DFT results

| formula | space group | functional | bulk modulus [GPa] | experiment |
|---|---|---|---|---|
| LiC6 | R-3m, no. 166 | DFT (r2SCAN) | 160 | - |
| Si3N4 (silicon nitride) | P-6, no. 174 | DFT (r2SCAN) | 245 | Si3N4 (β, P63/m): bulk modulus = 234 GPa (ceramic, hot-pressed, textured) |
| MgCd2Te3 | Cc, no. 9 | r2SCAN+rVV10 | 41 | - |
| Au4Be3 | Im-3m, no. 229 | DFT-PBEsol | 153 | - |
| Li7I6Br | R3, no. 146 | DFT (r2SCAN) | 16 | - |
| CrGe2 | I4/mmm, no. 139 | DFT (r2SCAN) | 61 | - |
| Hg6TeO6F6 | R-3 | DFT (r2SCAN) | 107 | - |
| Zn4B6O13 | I-43m, no. 217 | DFT (r2SCAN) | 201 | bulk modulus = 196 GPa (from ultrasonic elastic constants) |
| YSbO3 | Pnma | r2SCAN+rVV10 | 116 | - |
| ScZrMo2C4 | P-3m1 | DFT-PBEsol | 279 | - |
| Cu7Al | Fm-3m | DFT (r2SCAN) | 156 | - |
| Ba3Cu26O16 | C222, no. 21 | r2SCAN+U | 79 | - |
| Sc3Bi2Se | Fddd, no. 70 | DFT (r2SCAN) | 69 | - |
| Zn3In20SnO32 | P-43m, no. 215 | r2SCAN+rVV10 | 150 | - |
| Ba2CeThAs4 | Imma, no. 74 | r2SCAN+rVV10 | 61 | - |
| RhTa5O14 | P2/c, no. 13 | r2SCAN+rVV10 | 157 | - |